Simulation summary

YSbCu2Te4 [P2/m] / evGW@r2SCAN / energy at which optical absorption first reaches 10 per micrometre 2.061 eV / reflectivity R(λ = 589 nm) 46.53 % / real refractive index (589 nm) 5.216 / k at 589 nm 0.614 / real refractive index (193 nm) 1.446 / k at 193 nm 1.938
La2NiSe4 [Fmmm] / LDA / highest spin magnetic moment among all atomic sites 0.194 Bohr magnetons
Nb3Ru4Sn [R-3m] / HSE03 (remark: doubtful: the average over energy may be far from the value at the Fermi level itself, and can even change the other way) / D(E) averaged from about 0.2 eV below to about 0.2 eV above E_F 0.943 states/eV per atom
C3H6N6O5 [P21/c], at 6 GPa / PBEsol+D3(BJ) / m_e* 4.61 m0
AlCu7 [P2/m] / PBEsol / density ρ 8.350 g/cc / average nearest-neighbor distance ⟨d_NN⟩ 2.525 Å / a-axis lattice constant 4.364 Å / b 2.597 Å / cell parameter along the c axis 8.439 Å / lattice angle β of the conventional cell 101.2 degrees
C12H4N2Se2 [P-1] / r2SCAN+D3(BJ) / cell volume per atom 12.8 A^3/atom
CoPdSn2 [P-3m1] / r²SCAN / heat of formation -0.18 eV/atom
Al2Cu4NiTi [Pmmm] / optB86b-vdW / D(E) averaged from about 0.2 eV below to about 0.2 eV above E_F 0.620 states/eV per atom
Al4As3Ga4P5 [Pmm2], pressurized to 8 GPa / PBE0 / energy at which optical absorption first reaches 10 per micrometre 4.265 eV / reflectivity R(λ = 589 nm) 23.75 % / real refractive index (589 nm) 2.901 / k at 589 nm 0.000 / real refractive index (193 nm) 2.723
Re3Se2Te4 [P-6m2] / LDA (remark: doubtful: it includes the strain energy of another functional's geometry) / heat of formation 0.14 eV/atom
GaIn2SSe2 [P3m1], [1-100], [0001] shear strain component = +1.2% / r2SCAN+D3(BJ) / directional harmonic mean hole mass ⟨1/m_h*⟩⁻¹ 0.295 m0 / ΔE vs. the undeformed cell 0.112 meV/atom / stress in shear 0.122 GPa
quaternary Heusler CoCrFeGe / PBEsol+SOC / net magnetization 0.75 μ_B/atom [experiment: saturation moment per atom = 0.75 μB (polycrystal, 5 K, M(H) in a PPMS)]